| Formula | Space group | System | experiment | Method | Remark | Result |
|---|---|---|---|---|---|---|
| orthorhombic AlAs2B2P | Imm2 | +2% uniaxial strain along [010] | - | PET-OMat-S (machine-learned potential) | - | energy relative to the unstrained cell 3.937 meV/atom; uniaxial stress, positive in tension 3.923 GPa |
| Cs2KInBr4 | P2/m | at 6 GPa | - | HSE06 | - | calculated smallest direct gap 3.244 eV |
| tetragonal BaLi4N2 | I41/amd | - | - | r2SCAN | - | energy of formation -0.54 eV/atom |
| NbPt2S3Se3 | Cm | - | - | r²SCAN+D3(BJ) | without LO-TO splitting | top optical phonon 402 cm-1 |
| cubic Li | Im-3m | +2.4% uniaxial strain along [001] | unstrained Li (Im-3m): volume 21.61 Å³/atom (293 K, diffraction) | PBEsol | - | volume 20.2 Å³/atom |
| cubic F6RbTa | Fm-3m | - | - | B3PW91 | - | calculated band gap 8.86 eV |
| orthorhombic SSeTe2Zn4 | Amm2 | - | - | r2SCAN | - | mean electron mass 0.15 m_e |
| orthorhombic BiSbTi2Zr2 | Cmcm | - | - | LDA | doubtful: it includes the strain energy of another functional's geometry | energy of mixing from TiZrBi and TiZrSb in the I4/mmm structure 3.602 meV/atom |
| tetragonal AsB4Sb3 | I-42m | - | - | PBEsol | - | lowest optical phonon at the zone centre (negative if imaginary) 135.9 cm⁻¹; mean lattice thermal conductivity at 300 K 161.1 W/(m K); lattice thermal conductivity across the c axis at 300 K 167.7 W/(m K); lattice thermal conductivity along the c axis at 300 K 147.7 W/(m K); mean lattice thermal conductivity at 300 K with a single isotope of each element 217.8 W/(m K) |
| Mn6Mo2W | Fmmm | - | - | r2SCAN | doubtful | net moment 1.64 μB/atom |
| monoclinic C4HfNbV2 | P2/m | - | - | PET-OMat-S (machine-learned potential) | - | lowest optical phonon at the zone centre (negative if imaginary) 85.97 cm⁻¹ |
| trigonal Mg5P4Sr | P-3m1 | - | - | SG4 | without LO-TO splitting | top optical phonon 347 cm-1 |
| tetragonal Ge2Si5Sn | I-42m | - | - | LDA (VWN) | - | calculated band gap 0.41 eV |
| trigonal BaNb2O8Ti | P-3m1 | +3% uniaxial strain along [11-20] | - | PBEsol | without LO-TO splitting | top optical phonon 935 cm-1 |
| tetragonal TaW7 | P4/mmm | - | - | MACE-MPA-0 (machine-learned potential) | - | volume 16.3 Å³/atom |
| Ta3Au | P4/mmm | - | Ta3Au (Pm-3n): volume 17.78 Å³/atom (diffraction) | LDA | - | volume 17.0 Å³/atom |
| Hf3Sn | P63/mmc | - | - | v2-sregTM | - | density of states within about 0.2 eV of the Fermi level 0.743 states/eV per atom |
| orthorhombic InN4Sc2Y | Pmmm | +2.25% biaxial strain in the (010) plane | - | sX-LDA | - | calculated smallest direct gap 1.462 eV |
| monoclinic PbSe4Sn2Zn | Cm | - | - | r²SCAN+rVV10+SOC | - | energy of formation -0.51 eV/atom |
| rhombohedral Al7P4Sb3 | R3 | - | - | r2SCAN | - | energy of formation -0.50 eV/atom |
| rhombohedral NaO3Ru | R-3c | - | - | PBEsol | - | calculated band gap 0.00 eV |
| orthorhombic GeNiTi | Pnma | -0.75% biaxial strain in the (001) plane | - | PBEsol | without LO-TO splitting | top optical phonon 324 cm-1 |
| monoclinic C5Ti6 | C2/m | - | - | r2SCAN | - | volume 11.1 Å³/atom |
| Au2HgSiTe4 | I-42m | - | - | vdW-DF3-opt2 | - | volume 31.5 Å³/atom |
| tetragonal Au5ScSi | P4/mmm | - | - | r²SCAN+SOC | - | energy of formation -0.34 eV/atom |
| PbFCl-type LaSeF | P4/nmm | - | - | LDA | doubtful | mean electronic relative permittivity 6.725; long-wavelength refractive index (mean over directions) 2.593 |
| monoclinic Se3Ta2 | P21/m | -2% biaxial strain in the (010) plane | - | r²SCAN+SOC | - | volume 19.8 Å³/atom |
| rhombohedral Cl6HfLi2 | R-3 | -3% uniaxial strain along [11-20] | - | HSE06+D3 | - | calculated smallest direct gap 5.695 eV; energy relative to the unstrained cell 3.017 meV/atom; uniaxial stress, positive in tension -1.371 GPa |
| zinc-blende MgSe | - | - | - | PBEsol | - | static permittivity 7.2 |
| monoclinic BGa2InPSb3 | Cm | -1% biaxial strain in the (010) plane | - | r²SCAN+D3(BJ)-ATM | - | volume 24.7 Å³/atom |
| CsNa2I3 | P-3m1 | - | - | PBEsol | - | hole mass (harmonic mean over directions) 0.883 m_e; shear modulus (Hill average) 6.95 GPa; Young's modulus (Hill average) 17.94 GPa; elastic constant C11 20.76 GPa; elastic constant C12 8.69 GPa |
| trigonal Al6GaInN8 | P3m1 | - | - | GW (G0W0 from r²SCAN) | - | calculated band gap 2.58 eV |